First-principles data

We ran DFT-HSE06 on Bi₄Si₃O₁₂ [I4̄3d, cubic] and found that its calculated band gap is 5.4 eV. Experimentally, Bi4Si3O12 (I-43d) has an optical gap of 4.35 eV (single crystal, transmission cut-off wavelength).